Simulation summary

## ilmenite-type zinc metagermanate (112̄0) surface, 10.0 Å thick film
HSE06@PBE results
remark: doubtful: the cells may differ in a second way, such as a distortion that only some of them made, so their differences needn't come from the stated change
IP: 8.7 eV

## chalcopyrite cadmium tin diarsenide (110) surface, 6.5 Å thick film
HSE06+D3(BJ) results
IP: 5.4 eV

## MgZn₂O₃ (010) surface [Imm2, no. 44], 4.9 Å thick film
PBE results
IP: 5.9 eV

## GeBi₂Te₄ [R3m, no. 160], two-dimensional structure, 1 layer thick
rVV10 results
remark: doubtful
IP: 4.8 eV

## BaCP₂ (101̄0) surface [R3̄m, no. 166], 6.0 Å thick film
PBEsol results
IP: 3.7 eV

## iridarsenite (iridium diarsenide), (010) surface, 12.2 Å thick film
r2SCAN results
IP: 5.1 eV

## H₂NiO₂ [P3̄m1, no. 164], two-dimensional structure, 3 monolayers
LDA results
IP: 2.2 eV

## 9R-ZnS [R3m], (11-20) surface, 5.8 Å film
LDA results
IP: 6.2 eV
expt.: ZnS (phase not stated): ionisation energy 7.5 eV (photothreshold)

## SiGeO₄ (100) surface [Cmmm, no. 65], 9.2 Å thick film
optB88-vdW results
IP: 7.9 eV

## rhombohedral antimony(III) selenide, two-dimensional structure, 1 layer thick
HSE06+D3(BJ) results
IP: 5.7 eV
expt.: Sb2Se3 (orthorhombic, Pbnm setting, Pnma): ionisation energy 5.13 eV ((100) face, XPS valence band edge and secondary electron cut-off)

## ScInN₂ (001) surface [I4₁/amd, no. 141], 9.1 Å thick film
optB88-vdW results
IP: 4.1 eV

## alpha-rubidium tetrafluoroaluminate (100) surface [P4/mbm, no. 127], 10.4 Å thick film
LDA results
IP: 7.5 eV

## w-boron nitride (101̄0) surface [P6₃mc, no. 186], 8.8 Å thick film
r2SCAN results
IP: 6.6 eV

## Ga₂AlP₂As (112̄0) surface [P3m1, no. 156], 5.9 Å thick film
PBEsol+D3 results
IP: 5.4 eV

## SrZrO3 [Pnma], (001) surface, 11.5 Å film
r2SCAN results
IP: 6.0 eV

## Cs₂KRbS₆ (010) surface [Cm, no. 8], 7.6 Å thick film
PBEsol results
IP: 4.4 eV